First-principles data

monoclinic HfNbSeTe3 (space group Pm) was studied in rVV10, where its electronic density of states near the Fermi level (within about 0.2 eV) equals 0.564 states/eV per atom, its Hill shear modulus equals 21.26 GPa, its aggregate Young's modulus Y (VRH) equals 52.62 GPa and its VRH Poisson's ratio equals 0.237.

trigonal GaAl3SbAs3 (space group P3m1) (biaxially strained by +2.4% in the (0001) plane) was studied in GFN1-xTB (tight binding), where its strain energy Es equals 10.15 meV/atom and its ⟨σ∥⟩ (tension positive) equals 2.809 GPa.

Within MN15, β-NaFeO2-type magnesium silicon nitride (under 6 GPa pressure) is found to have a calculated bandgap energy of 7.6 eV. Experiment gives MgSiN2 (Pna21) at ambient pressure a band gap of 5.6 eV (X-ray emission and absorption).

orthorhombic NbMoIr2Co4 (space group Cmmm) was studied in GGA-PBEsol, where its average volume per atom equals 12 Å^3/atom.

Within r²SCAN, TaSnTeS2Se (space group Cm) (remark: doubtful: it includes the strain energy of another functional's geometry) is found to have a formation energy from the elements of -0.6 eV atom⁻¹.

Within GGA-PBEsol, tetragonal Mn2CoPt2Ni (space group P4mm) (remark: not the ground state) is found to have a magnetization M of 1.8 Bohr magnetons per atom.

Within PET-OMAD-S (machine-learned potential), chalcopyrite AgInSe2 (space group I-42d) (+1% biaxial strain in the (110) plane) is found to have a strain energy Es of 1.252 meV/atom and a ⟨σ∥⟩ (tension positive) of 0.735 GPa.

Within rev-vdW-DF2, monoclinic HfZr2Se3Te2S (space group Cm) is found to have a formation energy from the elements of -1.2 eV atom⁻¹.

Within DFT-LDA, hexagonal Ti2PtAl3 (space group P63/mmc) is found to have a calculated bandgap energy of 0.0 eV.

Within OFR2, cubic Sc2Pt6B (space group Fm-3m) is found to have a calculated bandgap energy of 0.0 eV.

Within HSE, InGa5Al2As8 (space group C2) (at 4.5 GPa) is found to have a calculated bandgap energy of 1.8 eV.

L12 PtCo3 was studied in GGA-PBEsol (remark: doubtful), where its ⟨vF⟩ equals 3.050 10⁵ m/s.

Within HSE, Pb2MnO3 (space group P-3m1) (remark: doubtful: the result may owe much to the strain of another method's geometry) is found to have a magnetization M of 0.7 Bohr magnetons per atom.

monoclinic C3H9ClSi (space group P21/m) (under 0.5 GPa pressure) was studied in DD-RSH-CAM, where its calculated minimum direct band gap equals 9.768 eV.

Within HSE, trigonal TiSn3Se8 (space group P-3m1) (remark: doubtful: it includes the strain energy of another functional's geometry) is found to have a formation energy from the elements of -0.6 eV atom⁻¹.

cubic Y3PbC (space group Pm-3m) (biaxially strained by -0.8% in the (110) plane) was studied in PET-MAD-S 1.6 (machine-learned potential), where its strain energy Es equals 1.713 meV/atom and its ⟨σ∥⟩ (tension positive) equals -1.449 GPa.

Within r²SCAN, cubic MgNbRh2 (space group Fm-3m) (same cell size and shape as MgNbFe2) is found to have a mean nearest-neighbour distance of 2.703 Å and an average Rh-site bond length (8 nearest neighbors) of 2.703 Å.

Within SOGGA, monoclinic InB3NP3 (space group Pm) (under 12 GPa pressure) (remark: doubtful) is found to have a 589 nm refractive index of 3.224 and an optical constant k at λ = 589 nm of 2.778.

Within PBEsol+DMFT, rhombohedral TiSnPtTe6 (space group R3) is found to have a largest long-lived d-shell local moment in the paramagnetic state of 0.265 μB, a largest instantaneous d-electron local moment of 1.558 μB and a m*/m_band of 1.125.

monoclinic AgC5N6H3 (space group P21/c) (under uniaxial strain of -1.2% in the [001] direction) was studied in r²SCAN (remark: doubtful: two programs disagree under PBEsol), where its a-axis length equals 3.562 Å. As measured, AgC5N6H3 (P21/c) has a = 3.546, b = 12.373, c = 14.679 Å (single crystal, single-crystal X-ray diffraction, on the paper's own axes).

Within GGA-PBEsol, Pd2Au5AgHg (space group P-1) (P-1 order with 0% unlike pairs) is found to have an average volume per atom of 17 Å^3/atom.

Within MACE-MPA-0 (machine-learned potential), trigonal Fe3Co2Ni (space group P-3m1) is found to have a bulk elastic modulus of 191 GPa.

Within HSE, rhombohedral Ru2NiAl4 (space group R-3m) (remark: without LO-TO splitting) is found to have a maximum zone-center phonon frequency (no LO-TO splitting) of 386 cm^-1.

tetragonal Ir8Ag (space group I4/mmm) was studied in AM05, where its electronic density of states near the Fermi level (within about 0.2 eV) equals 1.155 states/eV per atom.